Computed values

Experiment gives SnCdCu2Se4 (I-42m) a volume of 24.26 Å³/atom (diffraction). We ran r2SCAN meta-GGA on SnCdCu2Se4 (Fmm2, no. 42) and found that its volume is 24.6 Å³/atom.
When titanium at the aluminum position (Ti_Al) (next to 1 Cl) in Al2Te2ClI (Cm, no. 8) (1 in 12) is calculated with rVV10, the substitution energy is 0.17 eV.
When the (101) Al3ZnCo2 surface (P4/mmm, no. 123) (5.5 Å film) is calculated with HSE06 hybrid DFT, the magnetic moment is 0.41 μB/atom.
We ran mBEEF on zirconium at the lanthanum position (Zr_La) (site 1 of 2) in La5CaS8 (I-4, no. 82) (1 in 10) and found that its density of states within about 0.4 eV of the Fermi level is 0.285 states/eV per atom.
When Hf2Zr6SiCN4 (C2) is calculated with r2SCAN meta-GGA, the volume is 15.1 Å³/atom.
When zinc at the cobalt position (Zn_Co) in AlInCo2Ir2Hf2 (P-4m2, no. 115) (1 in 8) is calculated with PET-OMat-S (machine-learned potential), the substitution energy is 0.62 eV.
When Co2BaSi2 (I4/mmm, no. 139) is calculated with HSE06 hybrid DFT (remark: doubtful: it includes the strain energy of another functional's geometry), the formation energy is -0.27 eV/atom.
We ran HSE06 hybrid DFT on germanium at the antimony position (Ge_Sb) (7-fold site) in Sn2SrBa2Sb4 (C2/m, no. 12) (1 in 16) and found that its density of states within about 0.4 eV of the Fermi level is 0.188 states/eV per atom.
When the (010) ZnSc6Se5 surface (C2/m, no. 12) (5.7 Å film) is calculated with r2SCAN meta-GGA, the density of states within about 0.2 eV of the Fermi level is 0.574 states/eV per atom.
When the (110) Hg2CdSe2Te surface (Cmc21, no. 36) (6.6 Å film) is calculated with HSE06 hybrid DFT, the ionization potential is 5.94 eV.
When B substituting for N in δ′-NbN (P63/mmc) (1 in 18) is calculated with optB88-vdW, the density of states within about 0.4 eV of the Fermi level is 0.276 states/eV per atom.
When the (10-10) Fe4MoTa surface (P-3m1, no. 164) (12.1 Å film) is calculated with r2SCAN meta-GGA (remark: doubtful), the magnetic moment is 1.40 μB/atom.
When indium at the magnesium position (In_Mg) (13-fold site) in Ag2RhMg3 (P4/mmm, no. 123) (1 in 12) is calculated with DFT-LDA (remark: doubtful: it includes the strain energy of another functional's geometry), the substitution energy is 0.04 eV.
When Al substituting for Ti in δ′-Ti2N (I41/amd) (1 in 20) is calculated with r2SCAN meta-GGA, the lattice constant a is 4.121 Å, the lattice constant c is 8.814 Å, the mean distance from the doped site to its 3 nearest neighbours is 2.018 Å and the change in volume per atom is -0.770 %.
When AlCoMoTi (F-43m, no. 216) is calculated with r2SCAN meta-GGA, the density of states within about 0.4 eV of the Fermi level is 0.588 states/eV per atom, the spin polarisation near the Fermi level is 10.71 % and the largest spin moment on one atom is 1.839 μB.
We ran r2SCAN meta-GGA on AlCu3Ni4 (I4/mmm, no. 139) and found that its volume is 11.0 Å³/atom.
When a neutral rhodium-on-lanthanum antisite (Rh_La) in Rh2LaCa (P4/mmm, no. 123) (32-atom cell, from the pure elements) is calculated with MS-PBEl (remark: doubtful: it includes the strain energy of another functional's geometry), the formation energy is 2.94 eV.
We ran HSE12s on the neutral niobium vacancy (V_Nb) (site 3 of 3) in NbTaCN (P3m1, no. 156) (48-atom cell) and found that its density of states within about 0.4 eV of the Fermi level is 0.294 states/eV per atom.
When Cu2PtCo (I4/mmm, no. 139) is calculated with EAM (force field), the shear modulus (Hill average) is 52.68 GPa, the Young's modulus (Hill average) is 143.8 GPa, the elastic constant C11 is 214.7 GPa, the elastic constant C12 is 169.8 GPa, the elastic constant C13 is 156.4 GPa and the elastic constant C33 is 206.7 GPa.
When the (100) RhTiSi surface (Pnma, no. 62) (6.2 Å film) is calculated with HSE06 hybrid DFT (remark: doubtful: it includes the strain energy of another functional's geometry), the surface energy is 2.45 J/m2.
When a neutral tantalum-on-aluminum antisite (Ta_Al) (next to 6 Al and 6 Ta) in AlTaTiC (P-6m2, no. 187) (32-atom cell, from the pure elements) is calculated with r2SCAN meta-GGA, the formation energy is 1.39 eV.
When a neutral antimony self-interstitial (Sb_i) in Bi2Ca3Sb (P-31m, no. 162) (36-atom cell) is calculated with r2SCAN meta-GGA, the largest shift of a host atom is 0.469 Å.
When Ni3Pt2Co (Cm, no. 8) is calculated with EAM (force field), the volume is 11.9 Å³/atom.
When ZrMgSb (P4/nmm, no. 129) is calculated with SevenNet-0 (machine-learned potential), the volume is 24.1 Å³/atom.